Calculated properties

Q: What does PBE+D3(BJ) give for a sheet of PdTiMoS6 (space group Cm) (3 layers)?
A: The density of electronic states g(E) within roughly 0.2 eV on either side of the Fermi level is 0.223 states/eV per atom.

Task: estimate the GGA-PBE result for chalcopyrite ZnSiP2 (space group I-42d).
Answer: bulk modulus K 90 GPa
In the lab, it shows a bulk modulus of 97.5 GPa (powder).

Task: estimate the GGA-PBEsol result for Zn2CdHgSe4 (space group P-42m).
Answer: electron effective mass m* 0.05 m0

Q: What does PBEsol+D3 give for a two-dimensional crystal of beta-GaSe (4L)?
A: The ionization potential (IP) is 5.13 eV.
Experimentally, GaSe (phase not stated) has an ionisation energy of 5.4 eV.

Q: What does GGA-PBEsol give for TaSiC2 (space group P63mc)?
A: The density of electronic states g(E) within roughly 0.2 eV on either side of the Fermi level is 0.357 states/eV per atom.

Task: estimate the r²SCAN result for the (010) surface of MgPbS2 (space group Pmmn) (17.1 Å film).
Answer: electron affinity (EA) 2.94 eV

Q: What does GGA-PBE give for a (10-10) slab of ZnS (approx. thickness 10 Å, O instead of the outermost S)?
A: The ionization potential (IP) is 5.68 eV.

Q: What does r²SCAN give for the (010) surface of GaAlSb2 (space group Cm) (11.2 Å film)?
A: The vacuum work function is 4.40 eV.

Task: estimate the GGA-PBEsol result for a (110) slab of PtNi2 (space group I4/mmm) (5.6 Å thick).
Answer: nearest-neighbor distance averaged over all atoms 2.436 angstrom, z_max − z_min of the slab's atomic positions 3.777 angstrom and smallest interatomic separation 2.369 angstrom

Task: estimate the LDA result for a (11-20) slab of TlGaPAs (space group P3m1) (8.2 Å thick) (remark: doubtful: it includes the strain energy of another functional's geometry).
Answer: surface formation energy 0.49 J m-2

Q: What does r²SCAN give for B substituting for Si (B_Si) (next to 1 Ge and 3 Sn) in Sn2GeSi (space group P3m1) (1 in every 8 substituted)?
A: The cell parameter a is 4.216 angstrom, the cell parameter along the c axis is 14.14 angstrom, the average distance from the dopant site to its 4 nearest neighbors is 2.298 angstrom and the relative change in volume per atom is -2.840 %.

Q: What does r²SCAN give for In2ScAlO6 (space group R3)?
A: The E_f is -2.66 eV atom⁻¹.

Task: estimate the GGA-PBE result for a neutral Hf monovacancy (V_Hf) in HfZrO4 (space group I41/a) (cell size N_atoms = 24).
Answer: average outward breathing displacement of the defect's nearest neighbours 0.268 angstrom and maximum host-atom displacement 0.357 angstrom

Q: What does r²SCAN+D4 give for the (100) surface of In3P2As (space group Imm2) (6.3 Å film)?
A: The electron affinity (EA) is 4.46 eV.

Q: What does LAK give for Sn substituting for Ge (Sn_Ge) in Si2CGe (space group P3m1) (1 in every 9 substituted)?
A: The density of electronic states g(E) within roughly 0.4 eV on either side of the Fermi level is 0.179 states/eV per atom.

Task: estimate the GGA-PBEsol result for a (100) slab of RbTlO (space group P4/nmm) (7.6 Å thick).
Answer: ionization potential (IP) 3.64 eV

Q: What does EAM (force field) give for the (10-10) surface of AgCu2 (space group P-3m1) (9.3 Å film)?
A: The surface formation energy is 1.10 J m-2.

Task: estimate the vdW-DF-cx result for a (100) slab of SiGe (space group Pmma) (4.0 Å layer with hydrogen surface passivation).
Answer: electron affinity (EA) 2.85 eV

Q: What does GGA-PBE give for a (11-20) slab of GaAlN2 (space group P3m1) (4.7 Å thick)?
A: The ionization potential (IP) is 5.45 eV.

Q: What does PET-MAD-S 1.6+D3(BJ) (machine-learned potential) give for Al2CS (space group R3m)?
A: The E_f is -0.63 eV atom⁻¹.

Q: What does GGA-PBEsol give for N substituting for O (N_O) (next to 1 Cd and 3 Zn) in CdZnO2 (space group P3m1) (1 in every 18 substituted)?
A: The cell parameter a is 3.378 angstrom, the cell parameter along the c axis is 5.628 angstrom, the average distance from the dopant site to its 4 nearest neighbors is 2.020 angstrom and the relative change in volume per atom is -0.201 %.

Task: estimate the GGA-PBE result for a (110) film of YSc2N3 (about 9 Å thick ({100} on the underlying cubic axes), with Al for the outermost Y).
Answer: calculated direct gap Eg,dir 0.274 eV

Q: What does r²SCAN give for Al3InP4 (space group P-43m)?
A: The modulus of rigidity (Hill average) is 46.77 GPa, the isotropic Young's modulus in the Voigt–Reuss–Hill (VRH) scheme is 118.6 GPa, the mixing energy relative to AlP and InP in the F-43m structure is 11.86 meV per atom, the isotropic Poisson ratio (VRH) is 0.268, the hardness (Vickers, empirical estimate) is 7.062 GPa and the aggregate compressional wave velocity VP is 6.937 km/s.

Task: estimate the r²SCAN result for a neutral P vacancy in NbPS (space group Immm) (30-atom cell).
Answer: density of electronic states g(E) within roughly 0.4 eV on either side of the Fermi level 0.476 states/eV per atom

Q: What does GGA-PBE give for a two-dimensional crystal of HfSn2S4Se2 (remark: doubtful)?
A: The ionization potential (IP) is 6.40 eV.

Task: estimate the GGA-PBE result for a (11-20) slab of Ga3Al2PAs4 (space group R3m) (8.1 Å thick).
Answer: ionization potential (IP) 5.20 eV

Task: estimate the GGA-PBEsol result for a (11-20) slab of Cd2AsCl (space group P3m1) (6.6 Å thick).
Answer: ionization potential (IP) 5.31 eV

Task: estimate the GGA-PBEsol result for In2Al5As7 (space group I-4m2).
Answer: cell parameter a 4.099 angstrom and cell parameter along the c axis 40.52 angstrom

Task: estimate the HSE06@PBE result for a (010) slab of AuGaO3 (space group Cc) (18.8 Å thick).
Answer: calculated direct gap Eg,dir 2.730 eV

Task: estimate the GGA-PBEsol result for the (010) surface of TiWSi4 (space group Amm2) (6.7 Å film).
Answer: density of electronic states g(E) within roughly 0.2 eV on either side of the Fermi level 0.593 states/eV per atom

Q: What does LDA give for a (11-20) slab of MgZn4S5 (space group R3m) (7.8 Å thick) (remark: doubtful: it includes the strain energy of another functional's geometry)?
A: The surface formation energy is 0.69 J m-2.

Q: What does GGA-PBEsol give for Ga2AlInO6 (space group R3)?
A: The calculated band gap is 2.68 eV.